Computed values

WNbO4 (space group Cmmm, #65)
functional: r2SCAN
theoretical band-gap energy: 0.0 eV

monoclinic KO3Cl (space group P21/m)
functional: r2SCAN
theoretical band-gap energy: 6.0 eV
observed: band gap 8.0 eV (reflection and photoemission yield spectra)